{"compound": "Ga7AlTeSe7", "space_group": "P3m1", "system": "at 4 GPa", "method": "HSE06+D3", "lattice constant a [Å]": 3.718, "lattice constant c [Å]": 30.80, "density [g/cm³]": 5.384, "mean distance to the nearest neighbour [Å]": 2.430, "shortest distance from Al to its first shell of neighbours [Å]": 2.419, "longest distance from Al to its first shell of neighbours [Å]": 2.455}
{"compound": "SnF2O3S2", "space_group": "P3121", "method": "r2SCAN+D3(BJ)", "lattice constant a [Å]": 5.719, "lattice constant c [Å]": 12.87, "density [g/cm³]": 3.674, "mean distance to the nearest neighbour [Å]": 1.705}
{"compound": "Sb2O3", "space_group": "P63mc", "method": "HSE06", "lattice constant a [Å]": 7.450, "lattice constant c [Å]": 5.680, "density [g/cm³]": 7.091, "mean distance to the nearest neighbour [Å]": 2.073, "shortest distance from Sb to its first shell of neighbours [Å]": 1.981, "longest distance from Sb to its first shell of neighbours [Å]": 2.195, "experiment": "Sb2O3 (orthorhombic (valentinite), Pccn): density = 5.67 g/cm³ (298 K)"}
{"compound": "36H-SiC", "space_group": "P3m1", "system": "+1% biaxial strain in the (0001) plane", "method": "PBEsol", "lattice constant a [Å]": 3.110, "lattice constant c [Å]": 90.45, "density [g/cm³]": 3.164, "mean distance to the nearest neighbour [Å]": 1.892, "shortest distance from Si to its first shell of neighbours [Å]": 1.890, "longest distance from Si to its first shell of neighbours [Å]": 1.901, "experiment": "unstrained SiC (P3m1): a = 3.078, c = 90.65 Å (diffraction); unstrained SiC (phase not stated): density = 3.16 g/cm³ (ceramic, 293 K, sintered)"}
{"compound": "ordered WSe1.25S0.75", "space_group": "Cm", "system": "-1.5% uniaxial strain along [010]", "method": "r2SCAN+D3(BJ)", "lattice constant a [Å]": 26.39, "lattice constant b [Å]": 3.201, "lattice constant c [Å]": 5.636, "density [g/cm³]": 8.739, "mean distance to the nearest neighbour [Å]": 2.451, "shortest distance from S to its first shell of neighbours [Å]": 2.400}
{"compound": "ScPdCu3Ni", "space_group": "R3m", "system": "+1.5% biaxial strain in the (0001) plane", "method": "r2SCAN", "lattice constant a [Å]": 4.885, "lattice constant c [Å]": 11.72, "density [g/cm³]": 8.241, "mean distance to the nearest neighbour [Å]": 2.544, "shortest distance from Sc to its first shell of neighbours [Å]": 2.807, "longest distance from Sc to its first shell of neighbours [Å]": 2.983}
{"compound": "A15 Ti3Ir", "method": "r2SCAN", "lattice constant a [Å]": 4.996, "density [g/cm³]": 8.944, "mean distance to the nearest neighbour [Å]": 2.572, "shortest distance from Ti to its first shell of neighbours [Å]": 2.498, "longest distance from Ti to its first shell of neighbours [Å]": 3.059, "experiment": "a = 5.01 Å (A15)"}
{"compound": "Cu2GeSTe2", "space_group": "Imm2", "method": "r2SCAN", "lattice constant a [Å]": 4.182, "lattice constant b [Å]": 12.25, "lattice constant c [Å]": 5.567, "density [g/cm³]": 5.671, "mean distance to the nearest neighbour [Å]": 2.386, "shortest distance from Te to its first shell of neighbours [Å]": 2.549}
{"compound": "SrPtGe3", "space_group": "I4mm", "method": "r2SCAN", "lattice constant a [Å]": 4.514, "lattice constant c [Å]": 10.11, "density [g/cm³]": 8.071, "mean distance to the nearest neighbour [Å]": 2.665, "shortest distance from Ge to its first shell of neighbours [Å]": 2.479, "longest distance from Ge to its first shell of neighbours [Å]": 2.695, "experiment": "a = 4.486, c = 10.136 Å (BaNiSn3 type, powder, X-ray Rietveld refinement)"}
{"compound": "WMoSi3C5", "space_group": "R3m", "system": "-3% biaxial strain in the (0001) plane", "method": "r2SCAN", "lattice constant a [Å]": 3.005, "lattice constant c [Å]": 41.62, "density [g/cm³]": 6.490, "mean distance to the nearest neighbour [Å]": 1.889, "shortest distance from Mo to its first shell of neighbours [Å]": 1.999, "longest distance from Mo to its first shell of neighbours [Å]": 2.113}
{"compound": "Mo3GeSi5", "space_group": "I4mm", "system": "+2% biaxial strain in the (110) plane", "method": "r2SCAN", "lattice constant a [Å]": 3.245, "lattice constant c [Å]": 24.14, "density [g/cm³]": 6.546, "mean distance to the nearest neighbour [Å]": 2.609, "shortest distance from Mo to its first shell of neighbours [Å]": 2.603, "longest distance from Mo to its first shell of neighbours [Å]": 2.846}
{"compound": "Al2B4PAs5", "space_group": "Cm", "method": "r2SCAN", "lattice constant a [Å]": 13.06, "lattice constant b [Å]": 3.533, "lattice constant c [Å]": 8.728, "density [g/cm³]": 4.310, "mean distance to the nearest neighbour [Å]": 2.119, "β of the conventional cell [°]": 105.9}